Within r²SCAN, chromium(II) chloride (Pnnm) is found to have a m_spin(Cr) of 3.40 μB. In experiments on CrCl2 (Pnnm), the ordered moment is 3.68 μB (for Cr, 4.2 K).
Within PBE+D3, CrOCl (Pmmn) is found to have a m_spin(Cr) of 2.34 μB.
rutile chromium dioxide (P42/mnm) was studied in r2SCAN+rVV10, where its m_spin(Cr) equals 1.82 μB.
Within PBE0, spinel zinc thiochromite (Fd-3m) is found to have a m_spin(Cr) of 2.83 μB.
Within r2SCAN+rVV10, HgCr2Se4 (Fd-3m) is found to have a m_spin(Cr) of 2.93 μB. In the lab, it shows an ordered moment of 3 μB (for Cr, 2 K, saturation magnetization per Cr ion).
Within HSE, A15 trichromium silicide is found to have a m_spin(Cr) of 3.28 μB.
Within BEEF-vdW, chromium aluminum carbide MAX phase (P63/mmc) is found to have a m_spin(Cr) of 0.74 μB and a m_spin(C) of 0.04 μB.
CaTi2O4-type magnesium chromite was studied in GGA-PBEsol, where its m_spin(Cr) equals 2.20 μB. As measured, MgCr2O4 (I41/amd) has an ordered moment of 2.08 μB (for Cr, neutron diffraction).
marcasite chromium diantimonide was studied in vdW-DF3-opt2, where its m_spin(Cr) equals 2.54 μB. Measurements on CrSb2 (Pnnm) find an ordered moment of 1.94 μB (marcasite/loellingite type, for Cr, 4 K, neutron diffraction).
Within LDA, rhombohedral chromium tribromide is found to have a m_spin(Cr) of 2.68 μB. In experiments on it, the ordered moment is 2.83 μB (rhombohedral BiI3 type, for Cr, polarized neutron diffraction).
Cr5B3 (I4/mcm) was studied in B3LYP, where its m_spin(Cr) equals 1.61 μB.
Cr2(SO4)3 (R-3) was studied in SCAN, where its m_spin(Cr) equals 2.39 μB.